DFT results

HSE06@PBE run on monoclinic molybdenum sulfide selenide [Pm], sheet, N = 2 layers (remark: doubtful) finished: E_vac − E_VBM = 5.30 eV
r2SCAN run on rhombohedral MgHgSeTe(11-20) [R3m], 6.7 Å thick (remark: doubtful: it includes the strain energy of another functional's geometry) finished: specific surface energy = 0.30 J/m2
LDA run on BaZnAsF [P4/nmm], (100) surface, 6.3 Å film (remark: doubtful: it includes the strain energy of another functional's geometry) finished: specific surface energy = 0.78 J/m2
PBEsol run on NiCuAl [Imm2], (010) surface, 9.8 Å film (remark: doubtful: it includes the strain energy of another functional's geometry) finished: specific surface energy = 2.17 J/m2
PBE run on ilmenite zinc metastannate(0001), 19.1 Å thick finished: electron affinity (EA) = 5.26 eV
PBE run on tetragonal ZnAlInSe4 [I-4] finished: CBM effective mass = 0.15 m_e
LDA run on monoclinic molybdenum diphosphide(100) [C2/m], 14.9 Å thick finished: E_vac − EF = 4.73 eV
PBEsol run on CdO [Fm-3m] finished: mean atomic volume = 12.9 Å³ per atom [experimental value: volume 12.94 Å³/atom (diffraction)]
PW91 run on monoclinic Hf4Zr2C5N [Pm] (remark: doubtful: it includes the strain energy of another functional's geometry) finished: formation energy referenced to the P2/m phases of Hf2ZrN3 and Hf2ZrC3 = -38.08 meV per atom
HSE06@PBE run on tetragonal CsKH2F4(100) [I422], 14.8 Å thick (remark: doubtful: the cells may differ in a second way, such as a distortion that only some of them made, so their differences needn't come from the stated change) finished: E_vac − E_VBM = 9.34 eV
PBEsol run on PdNiGe2 [Pmc21], (010) surface, 18.0 Å film finished: E_vac − EF = 4.34 eV
PBEsol run on monoclinic Sr2ZrSnO6 [C2/m] finished: average nearest-neighbor distance around Sn (CN = 6) = 2.064 Å, average nearest-neighbor distance around Zr (CN = 6) = 2.078 Å
PBE run on anti-NiAs-type niobium nitride (remark: doubtful: it includes the strain energy of another functional's geometry) finished: formation energy = -1.32 eV atom⁻¹ [experimental value: NbN (hexagonal): formation enthalpy -55.9 kcal/mol (298 K)]
PBE run on orthorhombic TiV3O8 [Cmmm] finished: lattice constant a = 6.487 Å, b lattice parameter = 6.521 Å, c = 5.749 Å
r2SCAN run on tetragonal CuAuSn(001) [I4/mmm], 12.8 Å thick (remark: doubtful: it includes the strain energy of another functional's geometry) finished: specific surface energy = 0.75 J/m2
PBE run on hcp copper(0001) [P6_3/mmc], 14.9 Å thick finished: mean NN distance = 2.565 Å, slab thickness between the outermost nuclei = 12.67 Å, smallest interatomic separation = 2.565 Å
PBEsol run on orthorhombic MgFeF4 [Cmmm] (remark: without LO-TO splitting) finished: highest optical phonon frequency at Γ = 502 cm-1
PBEsol run on cubic AlB3Sb4 [P-43m] finished: formation energy = 0.43 eV atom⁻¹
PBEsol run on zincblende indium nitride(110), 5.3 Å thick finished: specific surface energy = 1.51 J/m2
r2SCAN+SOC run on PdPb2 [I4/mcm], (101) surface, 9.1 Å film (remark: doubtful) finished: density of electronic states g(E) within roughly 0.2 eV on either side of the Fermi level = 0.534 states/eV per atom
LDA run on SiO2, (110) film, about 12 Å thick, with S for the outermost O finished: electron affinity (EA) = 4.27 eV
PET-OMat-S (machine-learned potential) run on monoclinic Si3C2Ge [Pm], substitutional P on the Ge site (site 1 of 2), 1 in every 4 substituted finished: energy of substitution = -0.84 eV
PBE run on rhombohedral ZnCdHfGeO6 [R3] finished: crystallographic density Dx = 7.657 g cm⁻³, mean NN distance = 1.985 Å, lattice constant a = 5.343 Å, c = 13.81 Å, average nearest-neighbor distance around Zn (CN = 3) = 2.064 Å, average nearest-neighbor distance around Cd (CN = 3) = 2.192 Å
PBE run on monoclinic Pt2SSe2Te(010) [Cm], 3.8 Å thick finished: mean NN distance = 2.371 Å, slab thickness between the outermost nuclei = 2.590 Å, smallest interatomic separation = 2.275 Å